r2SCAN predicts that a neutral Sb vacancy defect in Zn$_{2}$SrSb$_{2}$ [P$\bar{3}$m1, no. 164] (30-atom cell, from the pure elements) (remark: doubtful: it includes the strain energy of another functional's geometry) has a ΔE$_{f}$ of 2.47 eV.
PBE predicts that In$_{3}$Ru(001) [P4$_{2}$/mnm, no. 136] (10.8 Å film) has a vacuum work function of 4.22 eV.
PBE gives Si incorporated on the P sublattice (next to 2 B) in GaB$_{2}$P$_{3}$ [I$\bar{4}$m2, no. 119] (1 in 15) a unit cell dimension a of 3.380 Å, a lattice parameter c of 15.15 Å, a doped-site bond distance d$_{avg}$, averaged over the 2 nearest neighbours of 2.043 Å and a relative variation of the volume per atom of 0.094 %.
HSE06@PBE predicts that alpha-GeTe(11$\bar{2}$0) (12.7 Å film) has a VBM depth below vacuum of 5.00 eV.
PW91 gives GaInN$_{2}$(010) [Pmc2$_{1}$, no. 26] (17.5 Å film) a VBM depth below vacuum of 5.01 eV.
PBEsol gives a (10-10) film of MnNbAs2 (about 9 Å thick, with P for the outermost As) a density of states within about 0.2 eV of the Fermi energy of 0.752 states/eV per atom, a spin polarization ratio near the Fermi energy of -25.31 % and a maximum atom-resolved spin moment of 3.216 μ_B.
PBEsol predicts that a neutral Si-on-Sn antisite in GeSi3C3Sn [P3m1] (32-atom cell) has a density of states within about 0.4 eV of the Fermi energy of 0.206 states/eV per atom.
PBEsol predicts that Ga2Al2As3Sb [Pmm2] has a hole effective mass (harmonic mean over directions) of 0.313 mₑ.
LDA predicts that a neutral Si vacancy (site 2 of 2) in HfZrSi2O8 [I-4m2] (36-atom cell) has a computed maximum gap around the Fermi energy of 3.733 eV and a computed energy gap between occupied and unoccupied states of 0.000 eV.
PBEsol predicts that a neutral Te vacancy defect in Cd$_{2}$SeTe [R3m, no. 160] (28-atom cell) has a mean outward displacement of first-shell atoms from the defect site of -0.400 Å and a greatest distance moved by any host atom of 0.791 Å.
r²SCAN+rVV10 gives a neutral native S interstitial in SnGe$_{3}$S$_{2}$Se$_{2}$ [Pm, no. 6] (32-atom cell, from the pure elements) a ΔE$_{f}$ of 1.00 eV.
PBEsol predicts that a (111) film of LuGa3 (about 10 Å thick, with In for the outermost Ga) has a vacuum work function of 3.97 eV.
revPBE predicts that the (001) surface of rutile SnO2 [P42/mnm] (6.4 Å film) (remark: doubtful: it includes the strain energy of another functional's geometry) has a specific surface energy of 1.43 J m⁻².
LDA predicts that Pt2SSeTe2 [P3m1] has a density of states within about 0.2 eV of the Fermi energy of 0.337 states/eV per atom.
LDA gives a nanosheet of 1T-PtSSe (2 layers) (remark: doubtful) a VBM depth below vacuum of 5.90 eV.
rev-vdW-DF2 predicts that zinc blende BP(110) (6.4 Å film) (remark: doubtful: it includes the strain energy of another functional's geometry) has a specific surface energy of 2.21 J m⁻².
TPSS gives HfTiGe2Si2 [C2] a computed band gap of 0.00 eV.
optB88-vdW gives chalcopyrite MgSiAs$_{2}$ [I$\bar{4}$2d, no. 122] a computed maximum gap around the Fermi energy of 1.341 eV and a computed energy gap between occupied and unoccupied states of 1.341 eV. Experiment gives it an optical gap of 1.83 eV (at an unstated temperature).
SevenNet-0 (machine-learned potential) predicts that CuSr$_{2}$O$_{3}$ [Immm, no. 71] has an E$_{form}$ of -2.11 eV atom⁻¹.
PBE predicts that Pt$_{10}$SrBa [P6/mmm, no. 191] has an E$_{form}$ of -0.51 eV atom⁻¹.
PBE predicts that a neutral Ga vacancy defect (site 1 of 2) in Ga$_{2}$InN$_{3}$ [P6$_{3}$mc, no. 186] (36-atom cell) (remark: doubtful: the moment doesn't fit the electron count, so bands are partly filled on this k-mesh) has a cell spin magnetic moment of 2.558 μ_B and a maximum atom-resolved spin moment of 0.263 μ_B.
SevenNet-l3i5 (machine-learned potential) predicts that Ru$_{2}$TaTi [Fm$\bar{3}$m, no. 225] has an E$_{form}$ of -0.57 eV atom⁻¹.
PBEsol gives a neutral single vacancy in fcc Cu (27-atom cell, from the pure elements) a ΔE$_{f}$ of 1.15 eV. Experimentally, Cu (fcc, Fm-3m) has a vacancy formation energy of 1.27 eV (monovacancy, quenching).
revPBE predicts that B2 ZnY [Pm$\bar{3}$m, no. 221] has a computed band gap of 0.00 eV. When it is measured, the band gap is 0 eV (a metal, no gap).
r2SCAN predicts that the (001) surface of GeSiO4 [P-421m] (5.6 Å film) has a computed band gap of 3.50 eV.
PET-MAD-S 1.6 (machine-learned potential) gives CdMgS$_{2}$ [R$\bar{3}$m, no. 166] an E$_{form}$ of -1.22 eV atom⁻¹.
PBE+SOC predicts that zinc blende CdO(110) (7.2 Å film) (remark: doubtful: it includes the strain energy of another functional's geometry) has a specific surface energy of 0.88 J m⁻². Experimentally, CdO (Fm-3m) has a mean surface energy of 0.5 J/m² (rough surface enthalpy from heat of dissolution of powder, heat of solution calorimetry).
rVV10 predicts that a sheet of W2Mo3S3Se7 [Cm] (1 layer) (remark: doubtful) has a VBM depth below vacuum of 5.58 eV.
GFN1-xTB (tight binding) predicts that GeSi$_{3}$ [R$\bar{3}$, no. 148] has a density of states within about 0.4 eV of the Fermi energy of 0.223 states/eV per atom.
rev-vdW-DF2 gives a nanosheet of CdI2-type FeBr$_{2}$ (4 layers) a density of states within about 0.2 eV of the Fermi energy of 0.953 states/eV per atom, a spin polarization ratio near the Fermi energy of -100 % and a maximum atom-resolved spin moment of 3.452 μ_B.
LAK predicts that S incorporated on the N sublattice (next to 3 Hf and 3 Nb) in CrNbHfN$_{3}$ [P3m1, no. 156] (1 in 12) (remark: doubtful: the cells may differ in a second way, such as a distortion that only some of them made, so their differences needn't come from the stated change) has a density of states within about 0.4 eV of the Fermi energy of 0.269 states/eV per atom, a spin polarization ratio near the Fermi energy of -17.28 %, a cell spin magnetic moment of 8.865 μ_B and a maximum atom-resolved spin moment of 2.720 μ_B.
LDA gives Al incorporated on the Ga sublattice in A15 GaNb$_{3}$ (12.5% Al) a density of states within about 0.4 eV of the Fermi energy of 1.279 states/eV per atom.